Within GGA-PBEsol, ZrNb2N3 [R32, no. 155] is found to have a volume of 11 Å³ per atom. Ta2WTi [Fm-3m] was studied in r²SCAN, where its volume equals 17 Å³ per atom. TiGe [Cmcm, no. 63] was studied in OFR2, where its volume equals 18 Å³ per atom. Within MACE-MPA-0 (machine-learned potential), Nb4InB2P [P-6m2] is found to have a volume of 15 Å³ per atom. NaLiTa2S4 [P-3m1] was studied in TPSS, where its volume equals 17 Å³ per atom. Within r²SCAN, VIrGe [F-43m, no. 216] is found to have a volume of 16 Å³ per atom. Co10SiGe [C2/m, no. 12] was studied in r²SCAN, where its volume equals 11 Å³ per atom. Within GGA-PBEsol, LiGaTe2 [I4/mcm, no. 140] is found to have a volume of 26 Å³ per atom. Pt2CuAl [Fm-3m, no. 225] was studied in GGA-PBEsol, where its volume equals 14 Å³ per atom. Within GGA-PBEsol, TaPtCu4 [F-43m, no. 216] is found to have a volume of 13 Å³ per atom. Within PET-OMat-S (machine-learned potential), Cr2Sn3Ge [Amm2, no. 38] is found to have a volume of 18 Å³ per atom. Within MACE-MPA-0 (machine-learned potential), LiNbO3 [P-1, no. 2] is found to have a volume of 13 Å³ per atom. Experiment gives LiNbO3 (R3c) a volume of 10.62 Å³/atom (293 K, diffraction). Within r²SCAN, chalcopyrite CdSnAs2 [I-42d] is found to have a volume of 28 Å³ per atom. Within LDA, MgCd3Se4 [P-43m, no. 215] is found to have a volume of 27 Å³ per atom. TaNbTi2C2 [P3m1, no. 156] was studied in MACE-MPA-0 (machine-learned potential), where its volume equals 14 Å³ per atom. Sr2AlNbO6 [Fm-3m] (+3% uniaxial strain along [111]) was studied in r²SCAN+D3(BJ)+SOC, where its volume equals 12 Å³ per atom.